SnGeSi2O8 [Cmm2, orthorhombic] by SevenNet-l3i5 (machine-learned potential) -> volume per atom 9 Å³/atom
Cu3Pt9VTa3 [P-6m2, hexagonal] by DFT-PBE -> highest spin magnetic moment among all atomic sites 2.180 μ_B
Al2InPAs2 [Imm2, orthorhombic], -2.4% biaxial strain in the (010) plane by DFT-PBE -> largest P–ligand distance in the first coordination shell 2.537 Å, lattice strain perpendicular to the (010) planes 1.626 %
TiZrLi4Si2O10 [P4mm, tetragonal], +1.2% biaxial strain in the (001) plane by PET-OMat-S (machine-learned potential) -> volume per atom 11 Å³/atom
β-silicon nitride, -2.4% biaxial strain in the (0001) plane by DFT-PBEsol -> a 7.442 Å, lattice parameter c 2.945 Å, density 3.299 g/cm³, avg. NN distance r_NN 1.709 Å, minimum first-shell coordination distance d_min of Si 1.704 Å, largest Si–ligand distance in the first coordination shell 1.729 Å; vs experiment: unstrained Si3N4 (β, P63/m): a = 7.618, c = 2.915 Å, density = 3.19 g/cm³ (x-ray diffraction)
NbTa2P3 [P-6m2, hexagonal] by PET-OMAD-S (machine-learned potential) -> ΔE_f -1.0 eV atom⁻¹
Pt2Si3C3Sn2 [P3m1, trigonal], -2.4% biaxial strain in the (11-20) plane by rVV10 -> density of states within about 0.2 eV of the Fermi energy 0.233 states/eV per atom, E(ε) − E(0) 15.48 meV per atom, direction-averaged in-plane stress σ_ip (positive for tension) -6.815 GPa
SnO (tin monoxide) [Pmn21, orthorhombic] by PET-OMat-S+D3(BJ) (machine-learned potential) -> lowest ω_opt(Γ) (< 0 if imaginary) 97.78 cm⁻¹
InGa2PAs2 [I-4m2, tetragonal] by PW91 (remark: doubtful: it includes the strain energy of another functional's geometry) -> ΔE_f -0.3 eV atom⁻¹
NaAu2Ni2P4 [P-3m1] by PET-OMat-S (machine-learned potential) -> ΔE_f -0.1 eV atom⁻¹
Sc3InAlN5 [I4mm] by DFT-PBEsol -> volume per atom 11 Å³/atom
1T-titanium ditelluride by PBE+D3(BJ) (remark: without LO-TO splitting) -> maximum zone-center phonon frequency (no LO-TO splitting) 283 cm⁻¹
β-GaSe [P63/mmc], +1.2% biaxial strain in the (0001) plane by PBE+D3(BJ) -> a 3.823 Å, lattice parameter c 15.85 Å, density 4.923 g/cm³, avg. NN distance r_NN 2.474 Å, minimum first-shell coordination distance d_min of Ga 2.453 Å, largest Ga–ligand distance in the first coordination shell 2.495 Å; vs experiment: unstrained GaSe (hexagonal, P63/mmc): a = 3.755, c = 15.94 Å, density = 5.03 g/cm³
Mg2TlInH6 [P4/mmm] by DFT-PBE (remark: doubtful: the gap is so narrow that the bands may be inverted) -> reciprocal of the direction-averaged inverse hole effective mass 0.363 m_e
CaCN2 (calcium cyanamide) [R-3m, rhombohedral], +4.5% shear strain between [0001] and [1-100] by GLLB-SC -> calculated E_gap 6.6 eV
BAlAsSb [P3m1, trigonal] by revPBE -> volume per atom 22 Å³/atom
Al2Ni2CoTi [P3m1, trigonal], +3% biaxial strain in the (0001) plane, other dimensions held by DFT-PBE -> avg. NN distance r_NN 2.522 Å, minimum first-shell coordination distance d_min of Al 2.526 Å, largest Al–ligand distance in the first coordination shell 3.005 Å
SiP2O7 [P63/m] by PBEsol+D3 -> calculated E_g^dir 5.829 eV
ordered Cd0.1Zn0.9 [Amm2, orthorhombic], -0.75% biaxial strain in the (001) plane by DFT-r2SCAN -> direction-averaged in-plane stress σ_ip (positive for tension) -0.630 GPa
ordered Hf0.5Zr0.5O2 [C2, monoclinic] by DFT-PBE -> calculated E_gap 4.4 eV
InBAsSb [Pmm2, orthorhombic] by DFT-PBE -> lowest ω_opt(Γ) (< 0 if imaginary) 37.15 cm⁻¹
L10 NiMn [P4/mmm, tetragonal], at 12 GPa by DFT-PBE (remark: doubtful: the run may have ended in a false, metastable or unconverged electronic or spin state) -> volume per atom 11 Å³/atom; vs experiment: NiMn (P4/mmm) at ambient pressure: volume = 11.89 Å³/atom (diffraction)
TiZrBa2Se6 [P-3m1, trigonal] by DFT-PBEsol -> ΔE_f -1.6 eV atom⁻¹
calcium carbide-I by GW (G0W0 from PBE) -> calculated E_gap 3.2 eV